Simulation summary

Formula & Symmetry & Case & Functional & Remark & Result & measured \\
\hline
Fe$_{6}$CoSi & #123 & - & OFR2 & - & DOS within ~0.2 eV of E$_{F}$ 0.730 states/eV per atom; spin polarisation of the electronic states near the Fermi level -23.96 %; largest single-site spin moment (m$_{max}$) 2.402 μ_B & - \\
tetragonal triuranium silicide & - & (100) plane strained biaxially by +3.6% & DFT-r2SCAN & - & DOS within ~0.2 eV of E$_{F}$ 2.017 states/eV per atom; strain energy per atom 44.33 meV atom⁻¹; average in-plane stress (σ$_{xx}$ + σ$_{yy}$)/2 (tensile > 0) 9.797 GPa & - \\
lanthanum bismuthide & #123 & - & DFT-r2SCAN & - & DOS within ~0.2 eV of E$_{F}$ 0.393 states/eV per atom; elastic constant C$_{11}$ 108.6 GPa; elastic constant C$_{12}$ 26.08 GPa; elastic constant C$_{13}$ 31.30 GPa; elastic constant C$_{33}$ 94.29 GPa; elastic constant C$_{44}$ -4.86 GPa & - \\
Mn2AlB2 MAB phase & Cmmm & - & DFT-r2SCAN & - & DOS within ~0.2 eV of E$_{F}$ 0.319 states/eV per atom; spin polarisation of the electronic states near the Fermi level 52.75 %; largest single-site spin moment (m$_{max}$) 0.512 μ_B & ordered moment 0.71 μB (for Mn, 1.6 K, neutron powder diffraction) \\
Pd4Ag5 & C2/m & +0.75% biaxial strain in the (001) plane & DFT-r2SCAN & - & DOS within ~0.2 eV of E$_{F}$ 0.311 states/eV per atom; strain energy per atom 0.905 meV atom⁻¹; average in-plane stress (σ$_{xx}$ + σ$_{yy}$)/2 (tensile > 0) 1.194 GPa & - \\
simple cubic silicon & - & (001) plane strained biaxially by +2.25% & optB88-vdW & - & DOS within ~0.2 eV of E$_{F}$ 0.470 states/eV per atom; mean Fermi speed 12.61 10⁵ m/s & - \\
Co$_{2}$Ni$_{3}$Pd$_{3}$ & #10 & uniaxial strain ∥ [010]: -2% & DFT-PBEsol & - & DOS within ~0.2 eV of E$_{F}$ 1.140 states/eV per atom; spin polarisation of the electronic states near the Fermi level -66.89 %; largest single-site spin moment (m$_{max}$) 1.832 μ_B; strain energy per atom 4.004 meV atom⁻¹; axial stress under uniaxial loading (tensile positive) -5.611 GPa & - \\
Ru2NiSn3 & Cmmm & - & vdW-DF-cx & - & DOS within ~0.2 eV of E$_{F}$ 0.662 states/eV per atom & - \\
NbW$_{4}$Mo$_{5}$ & #123 & - & r²SCAN-L & doubtful & DOS within ~0.2 eV of E$_{F}$ 0.607 states/eV per atom & - \\
Nb$_{2}$VSe$_{4}$Te$_{2}$ & #156 & - & DFT-HSE06 & - & DOS within ~0.2 eV of E$_{F}$ 0.146 states/eV per atom; spin polarisation of the electronic states near the Fermi level -72.57 %; largest single-site spin moment (m$_{max}$) 1.458 μ_B & - \\
Sc$_{6}$Sn$_{2}$As & #189 & - & r²SCAN+SOC & - & DOS within ~0.2 eV of E$_{F}$ 1.126 states/eV per atom & - \\
CrFe$_{2}$Al & #216 & - & DFT-PBEsol & doubtful & DOS within ~0.2 eV of E$_{F}$ 0.774 states/eV per atom; mean Fermi speed 2.295 10⁵ m/s; spin polarisation of the electronic states near the Fermi level -36.28 %; VRH shear modulus G 84.08 GPa; aggregate Young's modulus Y (VRH) 217.3 GPa; elastic constant C$_{11}$ 217.6 GPa & - \\
V$_{2}$CrRuN$_{4}$ & #156 & - & DFT-PBEsol & - & DOS within ~0.2 eV of E$_{F}$ 0.603 states/eV per atom & - \\
Ti$_{3}$Sn & #63 & +1.12% shear deformation between [100] and [010] & DFT-HSE06 & - & DOS within ~0.2 eV of E$_{F}$ 0.611 states/eV per atom; strain energy per atom 0.256 meV atom⁻¹; shear stress τ 0.423 GPa & - \\
Fe2Co5Ni & I4/mmm & -3% uniaxial strain along [001] & BEEF-vdW & - & DOS within ~0.2 eV of E$_{F}$ 0.960 states/eV per atom; spin polarisation of the electronic states near the Fermi level -69.04 %; largest single-site spin moment (m$_{max}$) 2.669 μ_B; MAE per atom (> 0 for easy axis) 0.005 meV atom⁻¹; magneto-crystalline anisotropy energy (MAE) per volume (positive values favour an easy axis) 0.075 MJ/m³; local orbital moment on the most magnetic species 0.055 μ_B & - \\
Mn$_{2}$Au$_{4}$Cu$_{3}$ & #12 & - & DFT-HSE06 & - & DOS within ~0.2 eV of E$_{F}$ 0.237 states/eV per atom; spin polarisation of the electronic states near the Fermi level -5.91 %; largest single-site spin moment (m$_{max}$) 4.493 μ_B & - \\